With r2SCAN, we obtain for CrFe11Si4 (R-3m) a largest site-resolved magnetic moment of 2.70 μB, a magnetisation μ0M of 0.00 T and a magnitude of the spin polarisation of the Fermi-level density of states of 0.00 %.
With r2SCAN+U, we obtain for Ni15FeSi8O32 (No. 12) a largest site-resolved magnetic moment of 3.47 μB, a magnetisation μ0M of 0.04 T and a magnetic energy difference ΔE = E_other − EFM (lowest-energy other order) of -2 meV per magnetic atom.
As measured, KCrF3 (C2/m) has an ordered moment of 3.34 μB (monoclinic perovskite (I112/m), for Cr, 10 K, neutron powder diffraction). With r2SCAN+U, we obtain for KCrF3 (C2/m) a largest site-resolved magnetic moment of 3.11 μB, a magnetisation μ0M of 0.00 T and a magnetic energy difference ΔE = E_other − EFM (lowest-energy other order) of -2 meV per magnetic atom.
Calculations on Hg24Zn7TaSe32 (No. 121) with r2SCAN+rVV10 (remark: the magnetic order is undecided) yield a largest site-resolved magnetic moment of 0.84 μB, a magnetisation μ0M of 0.00 T, a magnitude of the spin polarisation of the Fermi-level density of states of 0.00 % and a magnetic energy difference ΔE = E_other − EFM (lowest-energy other order) of -1 meV per magnetic atom.
With r2SCAN+rVV10, we obtain for TaFe2B2 (No. 65) a largest site-resolved magnetic moment of 2.47 μB, a magnetisation μ0M of 0.00 T, a magnitude of the spin polarisation of the Fermi-level density of states of 0.00 % and a magnetic energy difference ΔE = E_other − EFM (lowest-energy other order) of -73 meV per magnetic atom.
Calculations on Ti3MoIr (Cmcm) with r2SCAN yield a largest site-resolved magnetic moment of 0.50 μB, a magnetisation μ0M of 0.00 T, a magnitude of the spin polarisation of the Fermi-level density of states of 0.00 % and a magnetic energy difference ΔE = E_other − EFM (lowest-energy other order) of -6 meV per magnetic atom.
With r2SCAN, we obtain for CrMn4Co10Si5 (No. 166) a largest site-resolved magnetic moment of 3.10 μB, a magnetisation μ0M of 1.28 T, a magnitude of the spin polarisation of the Fermi-level density of states of 100 % and a magnetic energy difference ΔE = E_other − EFM (lowest-energy other order) of 37 meV per magnetic atom.
With r2SCAN+U, we obtain for Mn2Fe(PO4)3 (No. 6) a largest site-resolved magnetic moment of 3.98 μB, a magnetisation μ0M of 0.03 T and a magnetic energy difference ΔE = E_other − EFM (lowest-energy other order) of -24 meV per magnetic atom.
With HSE06, we obtain for Ca2LaFe2GaO8 (No. 26) a largest site-resolved magnetic moment of 3.92 μB, a magnetisation μ0M of 0.00 T and a magnetic energy difference ΔE = E_other − EFM (lowest-energy other order) of -209 meV per magnetic atom.
Calculations on PrCoSbH (P4/nmm) with r2SCAN (remark: 4f moments left out) yield a largest site-resolved magnetic moment of 1.26 μB, a magnetisation μ0M of 0.00 T, a magnitude of the spin polarisation of the Fermi-level density of states of 0.00 % and a magnetic energy difference ΔE = E_other − EFM (lowest-energy other order) of -5 meV per magnetic atom.
Calculations on La9Ni5O19 (No. 51) with r2SCAN yield a largest site-resolved magnetic moment of 1.47 μB, a magnetisation μ0M of 0.00 T, a magnitude of the spin polarisation of the Fermi-level density of states of 0.00 % and a magnetic energy difference ΔE = E_other − EFM (lowest-energy other order) of -74 meV per magnetic atom.
With r2SCAN, we obtain for Sr23Ca8MoO32 (No. 123) a largest site-resolved magnetic moment of 2.33 μB, a magnetisation μ0M of 0.00 T and a magnetic energy difference ΔE = E_other − EFM (lowest-energy other order) of -3 meV per magnetic atom.
With PBEsol, we obtain for Mn6Si2B (No. 189) (remark: the magnetic order is undecided) a largest site-resolved magnetic moment of 1.80 μB, a magnetisation μ0M of 0.00 T, a magnitude of the spin polarisation of the Fermi-level density of states of 0.00 % and a magnetic energy difference ΔE = E_other − EFM (lowest-energy other order) of -2 meV per magnetic atom.
Experimentally, NpSn3 (Pm-3m) has an ordered moment of 0.3 μB (AuCu3 type, for Np, Mössbauer resonance). With r2SCAN, we obtain for NpSn3 (Pm-3m) a largest site-resolved magnetic moment of 3.84 μB, a magnetisation μ0M of 0.00 T, a magnitude of the spin polarisation of the Fermi-level density of states of 0.00 % and a magnetic energy difference ΔE = E_other − EFM (lowest-energy other order) of -125 meV per magnetic atom.
With r2SCAN, we obtain for HfFeAs (Pnma) a largest site-resolved magnetic moment of 2.47 μB, a magnetisation μ0M of 0.00 T, a magnitude of the spin polarisation of the Fermi-level density of states of 0.00 % and a magnetic energy difference ΔE = E_other − EFM (lowest-energy other order) of -32 meV per magnetic atom.
With r2SCAN+rVV10, we obtain for GdPdZn (P-62m) (remark: the magnetic order is undecided) a largest site-resolved magnetic moment of 7.11 μB, a magnetisation μ0M of 0.00 T, a magnitude of the spin polarisation of the Fermi-level density of states of 0.00 % and a magnetic energy difference ΔE = E_other − EFM (lowest-energy other order) of -2 meV per magnetic atom.
Calculations on La5MgIn3 (No. 193) with r2SCAN yield a largest site-resolved magnetic moment of 0.34 μB, a magnetisation μ0M of 0.00 T, a magnitude of the spin polarisation of the Fermi-level density of states of 0.00 % and a magnetic energy difference ΔE = E_other − EFM (lowest-energy other order) of -12 meV per magnetic atom.
Calculations on HfVAs (No. 62) with r2SCAN (remark: the magnetic order is undecided) yield a largest site-resolved magnetic moment of 0.55 μB, a magnetisation μ0M of 0.00 T, a magnitude of the spin polarisation of the Fermi-level density of states of 0.00 % and a magnetic energy difference ΔE = E_other − EFM (lowest-energy other order) of -2 meV per magnetic atom.
With r2SCAN, we obtain for VMnGa5 (No. 65) a largest site-resolved magnetic moment of 3.01 μB, a magnetisation μ0M of 0.33 T, a magnitude of the spin polarisation of the Fermi-level density of states of 16 % and a magnetic energy difference ΔE = E_other − EFM (lowest-energy other order) of 10 meV per magnetic atom.
Calculations on ScMn2Al5 (No. 139) with r2SCAN yield a largest site-resolved magnetic moment of 3.10 μB, a magnetisation μ0M of 0.00 T, a magnitude of the spin polarisation of the Fermi-level density of states of 0.00 % and a magnetic energy difference ΔE = E_other − EFM (lowest-energy other order) of -13 meV per magnetic atom.
With r2SCAN+U, we obtain for Ca7Ni12TiO32 (No. 8) (remark: the magnetic order is undecided) a largest site-resolved magnetic moment of 0.96 μB, a magnetisation μ0M of 0.04 T and a magnetic energy difference ΔE = E_other − EFM (lowest-energy other order) of 0.0 meV per magnetic atom.
With r2SCAN, we obtain for MnCo4Ge6 (No. 121) (remark: the magnetic order is undecided) a largest site-resolved magnetic moment of 4.27 μB, a magnetisation μ0M of 0.37 T, a magnitude of the spin polarisation of the Fermi-level density of states of 0.00 % and a magnetic energy difference ΔE = E_other − EFM (lowest-energy other order) of 4 meV per magnetic atom.
Calculations on Rb7Na4Ce4CuF24 (No. 1) with r2SCAN+U (remark: the magnetic order is undecided) yield a largest site-resolved magnetic moment of 0.93 μB, a magnetisation μ0M of 0.06 T and a magnetic energy difference ΔE = E_other − EFM (lowest-energy other order) of 0.0 meV per magnetic atom.
With HSE06, we obtain for CrTi2O5 (C2/c) a largest site-resolved magnetic moment of 2.44 μB, a magnetisation μ0M of 0.28 T and a magnetic energy difference ΔE = E_other − EFM (lowest-energy other order) of -12 meV per magnetic atom.